Simulation summary

CAM-B3LYP gives SrCuSF in P4/nmm a theoretical energy gap of 5.75 eV. Experiment gives it a band gap of 3.1 eV. DFT (r2SCAN) predicts that Co5Ti in No. 216 (in the HfCo5 lattice) (remark: doubtful) has a magnetization M of 1.30 Bohr magnetons per atom. r2SCAN+D4 gives Ga3In2P5 in No. 44 a theoretical energy gap of 1.61 eV. Experiment gives Ga0.6In0.4P (alloy, F-43m) an optical gap of 1.85 eV (continuous film 3-3.5 nm thick on GaP(111), ion-implanted and annealed, light absorption edge extrapolation). DFT (r2SCAN) gives AsLa3OS2 in No. 12 a formation energy per atom of -2.54 eV atom⁻¹.